Calculations on orthorhombic AlCdInO4 (space group Imma, #74) with optB86b-vdW yield a calculated band gap of 1.42 eV.

With HSE06 hybrid DFT, we obtain for hexagonal MoS4W (space group P-6m2, #187) (+1% biaxial strain in (0001), no Poisson relaxation) a calculated band gap of 1.17 eV. Experimentally, unstrained MoS4W (alloy, P63/mmc) has a band gap of 1.4 eV (photoluminescence at ambient conditions).

With GGA-PBEsol, we obtain for CoNiCu (space group C2) (-3% biaxial strain in the (010) plane) a volume of 10.3 Å³/atom.

Calculations on trigonal As3In6PSb2 (space group P3m1, #156) ((0001) plane strained biaxially by +1.2%) with GGA-PBE yield a density of states within about 0.4 eV of the Fermi level of 0.494 states/eV per atom, an energy relative to the unstrained cell of 1.610 meV/atom and a mean in-plane stress, positive in tension of 0.897 GPa.